{"compound": "Pd2FeNiO4", "space_group": "C2/m", "method": "PBE", "volume per atom [A^3/atom]": 10.8}
{"compound": "Li2BiSbS4", "space_group": "No. 51", "system": "P = 1 GPa", "method": "PET-OMat-S (machine-learned potential)", "volume per atom [A^3/atom]": 20.7}
{"compound": "Cd4S3Se", "space_group": "No. 160", "system": "(0001) biaxial strain, ε = -1%", "method": "PET-OMat-S+D3(BJ) (machine-learned potential)", "volume per atom [A^3/atom]": 25.7}
{"compound": "2H graphite (carbon)", "system": "(0001) biaxial strain, ε = +0.5%", "method": "optB88-vdW", "volume per atom [A^3/atom]": 8.8, "experiment": "unstrained C (P63/mmc): volume 8.82 Å³/atom (diffraction)"}